B33 HfPt (Cmcm)
functional: DFT-HSE06
remark: doubtful: it includes the strain energy of another functional's geometry
formation energy: -1.28 eV/atom
observed: formation enthalpy = -226 kJ/mol, or -1.171 eV/atom (experimental value quoted from Gachon et al.)

RuAl (P4/mmm)
functional: DFT-r2SCAN
resistivity at 300 K: 6.8 μΩ cm
observed: RuAl (Pm-3m): resistivity = 14.3 μΩ cm (polycrystal, 300 K, van der Pauw)